Task: estimate the r2SCAN result for Zn₂Be₂S₃Se (space group Pm).
Answer: minimum optical phonon frequency ω_min at the Γ point (imaginary modes negative) 69.08 cm-1, ε_∞ (isotropic average) 5.433 and long-wavelength refractive index n_∞ averaged over polarisation directions 2.331

Task: estimate the N12-SX result for SnHf₂Se₆ (space group P3̄m1).
Answer: theoretical VBM–CBM gap 1.16 eV

Q: What does rVV10 give for RhAg (space group Pm-3m)?
A: The formation energy per atom is 0.42 eV atom⁻¹.

Task: estimate the r2SCAN+SOC result for Pt₂V (space group Cmcm).
Answer: formation energy per atom -0.53 eV atom⁻¹
In experiments on Pt2V (Immm), the formation enthalpy is -111.6 kJ/mol (direct synthesis calorimetry at 1473 K).

Q: What does HISS give for CdInAlSe3Te (space group P1)?
A: The theoretical VBM–CBM gap is 2.46 eV.

Task: estimate the HSE06 result for Zn₃AgKO₄ (space group Cm) (under biaxial strain of +0.8% in the (010) plane).
Answer: lattice parameter a 12.08 Å, lattice constant b 3.310 Å, lattice parameter c 8.539 Å, D_calc 5.422 g/cm3, mean distance to the closest neighbouring atom 2.062 Å and shortest bond length from Ag to its first coordination sphere 2.208 Å

Q: What does MACE-MPA-0+D3(BJ) (machine-learned potential) give for Be2LiGaSe4 (space group I-42m) (remark: without LO-TO splitting)?
A: The ω_max(Γ) is 506 cm-1.

Q: What does HISS give for CuRuNb₂ (space group P4/mmm) (remark: without LO-TO splitting)?
A: The ω_max(Γ) is 268 cm-1.

Q: What does SevenNet-0+D3(BJ) (machine-learned potential) give for ZnCsSb (space group P6₃/mmc)?
A: The B_0 is 18 GPa.

Q: What does HSE06 give for Ga₃Fe₂ (space group P3̄m1)?
A: The magnetic moment is 0.99 μB per atom.

Task: estimate the r2SCAN result for BeCs₄As₂ (space group R3̄m).
Answer: formation energy per atom -0.57 eV atom⁻¹

Q: What does r2SCAN give for La2Al2O2Se3S (space group Pmc21)?
A: The cell volume per atom is 19.6 Å^3/atom.